Computed values

CuPtLa2Ge2 in P-6m2, No. 187 by HISS+SOC → calculated energy gap 0.00 eV
ordered Sr0.75Ca0.25F2 in Pm-3m, No. 221 by HSE06 → calculated energy gap 8.97 eV
Sr2SeF2 in I4/mmm, No. 139 by LDA → calculated energy gap 3.12 eV
AlGa2AsSb2 in Imm2, No. 44, on the lattice of Ga2AlPSb2 by PBEsol → calculated energy gap 0.67 eV
CdSiN2 in I-42d, No. 122, at 8 GPa by HSE06 → calculated energy gap 3.32 eV
ZnRb2Cl4 in I4/mmm, No. 139, on the lattice of Rb2CdCl4 by B3LYP → calculated energy gap 4.99 eV
wurtzite MgTe, +1.5% biaxial strain in the (0001) plane by B1WC → calculated energy gap 3.18 eV [experimental value: unstrained MgTe (β, wurtzite, P63mc): band gap 3.49 eV (direct)]
SrLaSi2 in Pmc21 by SOGGA → calculated energy gap 0.00 eV
PNO in Cc, No. 9 by LDA → calculated energy gap 4.75 eV
YPtSb in F-43m by GW (G0W0@PBE) → calculated energy gap 0.69 eV [experimental value: band gap 0.16 eV (high-temperature resistivity)]
FeNiP in P-62m, +1.8% shear strain between [11-20] and [0001] by HSE06 → calculated energy gap 0.00 eV
SiSe2 in P-3m1 by B3PW91 → calculated energy gap 1.50 eV [experimental value: SiSe2 (phase not stated): band gap 2.4 eV]